Calculated properties

Compound & Symmetry & Case & Functional & Calculated energy gap [eV] & experiment \\
\hline
Ga$_2$SSe$_2$ & C2/m & - & CAM-B3LYP & 3.39 & - \\
ullmannite-type BiIrSe & - & - & DD-r2SCANH & 1.03 & - \\
SnNiCa & P4/nmm & - & HSE06 & 0.00 & - \\
Ir$_2$W & C2/m & at the lattice parameters of WCo$_2$ & HISS & 0.00 & - \\
Al$_8$GaInAs$_4$Sb$_6$ & Pm & - & OFR2 & 0.16 & - \\
ε-SnCu$_3$ & Pmmn & +3% shear deformation between [010] and [100] & optPBE-vdW & 0.00 & unstrained SnCu3 (Cmcm): band gap 0 eV (metallic, no gap) \\
BAlPSb & Fmm2 & - & WC & 0.00 & - \\
LaScH2ClI3 & P3m1 & - & HSE06+D3 & 2.73 & - \\
CdCaBaP$_2$ & Cmc2$_1$ & - & HSE06 & 1.56 & - \\
HgZnSeTe & Pmm2 & - & HSEsol & 0.57 & - \\
Cd$_3$Rh$_2$ & P$\bar{3}$m1 & - & HSE06 & 0.00 & - \\
NiFe$_2$B$_2$ & P4/mbm & - & EV93 & 0.00 & - \\
wolframite-type NiMoO4 & P2/c & - & r2SCAN & 1.30 & band gap 1.7 eV (polycrystal, 295 K, optical reflectance edge) \\
C$_{18}$H$_{12}$N$_2$O$_2$ & P$\bar{1}$ & - & HISS & 1.99 & C18H12N2O2 (P-1): optical gap 2.1 eV (film, UV-Vis absorption onset) \\
TaZrK$_2$N$_6$ & P4/mmm & ordered P4/mmm structure with 67% unlike-atom pairs & HSE06 & 0.00 & - \\
Cs2FeBrF6 & I4/mmm & no spin & PBEsol & 0.00 & - \\